{"compound": "HgAg2SiS2Se2", "space_group": "C2", "system": "Te_{Se}, 1 out of 8", "method": "EV93", "calculated largest spacing between adjacent energy levels near the Fermi level [eV]": 0.630, "calculated HOMO-LUMO energy gap ΔEHL [eV]": 0.630}
{"compound": "GaMgNO(100)", "space_group": "Pca2_1", "system": "8.4 Å thick", "method": "PBEsol", "electron affinity (EA) [eV]": 3.44}
{"compound": "Cu4Sc2Y2O4TeSe3", "space_group": "I4mm", "method": "SCAN", "remark": "doubtful: it includes the strain energy of another functional's geometry", "enthalpy of mixing ΔH_mix from the P4mm end members YScCu2O2Se2 and YScCu2O2Te2 [meV per atom]": -0.634}
{"compound": "NaH3O2", "space_group": "Pbca", "system": "two-dimensional structure, 1 ML", "method": "MS1", "effective mass of electrons [m0]": 0.72}
{"compound": "GeBi4Te7", "space_group": "P-3m1", "system": "Er substituting for Bi (site 2 of 2), 1 in 12", "measured": "undoped GeBi4Te7 (P-3m1): band gap = 0.21 eV (powder, temperature dependence of resistivity in the intrinsic region)", "method": "mBEEF", "calculated largest spacing between adjacent energy levels near the Fermi level [eV]": 0.585, "calculated HOMO-LUMO energy gap ΔEHL [eV]": 0.000}
{"compound": "CaZnTeO5", "space_group": "C2/c", "system": "(110) surface, 10.1 Å film", "method": "PBEsol", "ionization potential [eV]": 6.33}
{"compound": "Zr2I5Br", "space_group": "Amm2", "method": "HSE06+D3(BJ)", "remark": "doubtful: it includes the strain energy of another functional's geometry", "formation energy from the elements [eV/atom]": -1.48}
{"compound": "RhMg2Sr(11-20)", "space_group": "R3m", "system": "6.9 Å thick", "method": "HSE06", "workfunction [eV]": 3.10}
{"compound": "La2PTe", "space_group": "R-3m", "system": "Se substituting for Te, 1 in 7", "method": "HSE12", "near-Fermi-level density of states (DOS, window half-width ≈ 0.4 eV) [states/eV per atom]": 0.322}
{"compound": "RhBaO6I(11-20)", "space_group": "P312", "system": "5.2 Å thick", "method": "mBEEF", "ionization potential [eV]": 6.01}
{"compound": "Pt2SnTiS8", "space_group": "P2/m", "system": "Nb_{Pt} (site 1 of 2), 1 out of 4", "method": "SOGGA", "remark": "doubtful: it includes the strain energy of another functional's geometry", "substitution energy [eV]": -1.01}
{"compound": "Fr2HCl", "space_group": "R-3m", "system": "(10-10) surface, 8.2 Å film", "method": "r2SCAN", "electron affinity (EA) [eV]": 0.84}